Simulation summary

When B6As (R-3m) is measured, a = 6.142, c = 11.892 Å (rhombohedral, hexagonal axes) and the density is 3.59 g/cm³ (boron carbide type, rhombohedral, 300 K, pycnometric). According to PBEsol, icosahedral boron arsenide (B$_{6}$As) has a lattice constant a of 6.131 Å, a lattice constant c of 11.85 Å, a density of 3.610 g/cm³, a mean distance to the nearest neighbour of 1.782 Å, a shortest distance from B to its first shell of neighbours of 1.726 Å and a longest distance from B to its first shell of neighbours of 1.996 Å. Experimentally, SrCuSeF (P4/nmm) has a = 4.063, c = 8.842 Å (diffraction). According to PBEsol, tetragonal SrCuSeF (P4/nmm) has a lattice constant a of 4.021 Å, a lattice constant c of 8.729 Å, a density of 5.861 g/cm³ and a mean distance to the nearest neighbour of 2.477 Å.